First-principles data

As measured, TlCl (Pm-3m) has a static permittivity of 32.2 (293 K, at 1 to 100 kHz). According to r2SCAN+rVV10, rock-salt thallium chloride [Fm-3m] has a static permittivity of 16.2.
In the lab, BaCu2SnSe4 (orthorhombic, Ama2) shows a density of 5.501 g/cm³ (X-ray density). According to r2SCAN, CBTSe [Ama2] (NSP calculation) has a density of 5.44 g/cm³ and a cohesive energy of 3.78 eV/atom.
According to r2SCAN+rVV10, Bi₄O₇ [Pna2₁] has a density of 9.43 g/cm³, an energy above competing phases of 8 meV/atom and a cohesive energy of 3.99 eV/atom.
At the r2SCAN level, CMo₂Si₂Y [P4/mmm] shows a volume of 15.6 Å³/atom.
According to r2SCAN, Sc5Pt2Sb [I4/mcm] has a Fermi velocity of 1.83 10⁵ m/s.
At the isotropic Eliashberg theory in PBEsol level, BiTh [Fm-3m] shows a superconducting temperature by isotropic Eliashberg theory of 0.0 K.
According to r2SCAN+rVV10, KLaTe₂ [R-3m] has a lowest optical vibration at Γ of 89 cm⁻¹ and a highest vibration at Γ, without the longitudinal shift of 150 cm⁻¹.
At the PBEsol level, Ba₂Li₇Zn [Imm2] shows a lowest optical vibration at Γ of 29 cm⁻¹, a highest vibration at Γ, without the longitudinal shift of 361 cm⁻¹ and a frequency of Ba in step with its own copies of 52 cm⁻¹.
At the a constant relaxation time in r2SCAN with spin-orbit coupling level, PdO2 [Pnnm] (temperature: 600) shows a Seebeck coefficient without doping at 600 K of -39 μV/K.
At the r2SCAN level, rubidium hexafluorogermanate [P6₃mc] shows a hydrostatic piezoelectric coefficient of 1.5 pC/N, a least principal strain coefficient in a field along the polar axis of -1.1 pC/N, a largest piezoelectric shear coefficient of 1.9 pC/N and a largest coupling of a shear thickness vibration of 0.1 %.
Experimentally, Li2UO4 (Pnma) has a volume of 11.73 Å³/atom (diffraction). At the r2SCAN level, Li2UO4 [C2/m] shows a volume of 12.0 Å³/atom.
According to r2SCAN+rVV10, Tl2AgScCl6 [C2/m] has a volume of 26.2 Å³/atom.